Calculated properties

We ran HSE06 on triclinic Rb₃ReNCl₅ in P1, triclinic and found that its calculated band gap is 2.37 eV. We ran r²SCAN on VB3 in P6/mmm and found that its formation energy is -0.41 eV/atom. When orthorhombic Tl₂Se₂S in Cmc2₁, orthorhombic is calculated with r2SCAN+rVV10, the density is 7.03 g/cm³, the energy above competing phases is 54 meV/atom and the cohesive energy is 2.88 eV/atom. When tetragonal K₁₂Ti₂SiS₁₂ in P4̄2₁c, tetragonal is calculated with LDA, the magnetic moment is 0.00 μB/atom. When orthorhombic Rb₄AgPbBi₂ in Pma2, orthorhombic is calculated with PBEsol, the volume is 40.7 Å³/atom. When orthorhombic molybdenum diphosphide in Cmc2₁, orthorhombic is calculated with r²SCAN, the plasma energy in r2SCAN is 2.09 eV, the resistivity at 300 K of a square wire 8 nm wide in r2SCAN is 65.8 μΩ cm, the phonon-limited resistivity at 77 K by Ziman's formula in r2SCAN is 2.71 μΩ cm, the rise of the phonon-limited resistivity with temperature at 300 K is 0.43 % per K, the Drude lifetime of the electrons at 300 K in r2SCAN is 28.2 fs and the ratio of the highest to the lowest resistivity by direction in r2SCAN is 1.86. Experimentally, Sr2MnSi2O7 (P-421m) has a volume of 14.21 Å³/atom (293 K, diffraction). We ran r2SCAN, at 300 K with vibrations on Sr2MnSi2O7 in P-421m and found that its volume at 300 K with vibrations by r2SCAN is 14.38 Å³ per atom. When monoclinic NbOCl₃·H₂O in P2₁/m, monoclinic is calculated with DD-r2SCANH with spin-orbit coupling, the excess of the least direct gap over the band gap by DD-r2SCANH is 0.09 eV.